## NbW2S3Se3 (space group P3m1)
GFN1-xTB (tight binding) results
remark: doubtful: it relaxed to a cell whose proportions differ from the given one's by over 8%
calculated band gap E_g: 0.00 eV

## xenon (space group Im-3m)
DSH results
calculated band gap E_g: 10.27 eV
experiment: Xe (Fm-3m): band gap 9.3 eV (exciton series limit in absorption and reflection)

## In3AuZr2 (space group R-3m)
PBEsol results
calculated band gap E_g: 0.00 eV

## VCo3 (space group Pm-3m), +2.4% biaxial strain in the (001) plane
TM results
calculated band gap E_g: 0.00 eV

## ordered Mg0.5Hg0.25Zn0.25Te (space group P3m1)
WC results
calculated band gap E_g: 0.55 eV

## ordered HgGeSe0.5S0.5 (space group Pmm2)
HSE06 results
calculated band gap E_g: 0.00 eV

## C8H4Cl2O2 (space group C2/c)
rVV10 results
calculated band gap E_g: 3.27 eV

## Ta2BiGaO8 (space group Cm), lattice parameters set to InGaTa2O8 values
HSE06 results
calculated band gap E_g: 3.80 eV

## Zn2ScSbO6 (space group R3)
HSE12s results
calculated band gap E_g: 4.81 eV

## CaFeOTe (space group P21/m)
HSE06 results
calculated band gap E_g: 2.56 eV

## Mo3PtB4 (space group Pmmm)
HSE06 results
calculated band gap E_g: 0.00 eV

## La2Co2Sn (space group R-3m)
PBEsol results
calculated band gap E_g: 0.00 eV